HfCo2Ga (P4/mmm) by RPA@PBEsol (remark: doubtful: it includes the strain energy of another functional's geometry) => energy relative to the Fm-3m order 102.6 meV/atom
GaAl4As5 (I-4m2) by GGA-PBEsol => hole mass (harmonic mean over directions) 0.203 m_e
6R-TaS2 by HSE06+D3(BJ) (remark: doubtful: it includes the strain energy of another functional's geometry) => formation energy -1.2 eV per atom; vs experimental value: TaS2 (hexagonal): formation enthalpy = -354 kJ/mol, or -1.223 eV/atom (298 K)
Sr4SiGe3 (Cm) by r2SCAN+D3(BJ)+SOC (remark: doubtful: it includes the strain energy of another functional's geometry) => formation energy -0.7 eV per atom
Sb2S2Se (R-3m) by LDA => calculated band gap 0.4 eV; vs experimental value: Sb2S2Se (alloy, Pnma): band gap = 1.42 eV (film, optical transmission)
Y3SbO6 (R-3) by vdW-DF2 (remark: doubtful) => hole mass (harmonic mean over directions) 2.438 m_e
Eu2H3Cl (P-3m1) by M06-SX => calculated band gap 1.1 eV
BaGd2Se3 (P-3m1) by LDA+U (remark: not the ground state) => density of states within about 0.2 eV of the Fermi level 0.394 states/eV per atom, spin polarisation near the Fermi level 6.41 %, largest spin moment on one atom 6.930 μB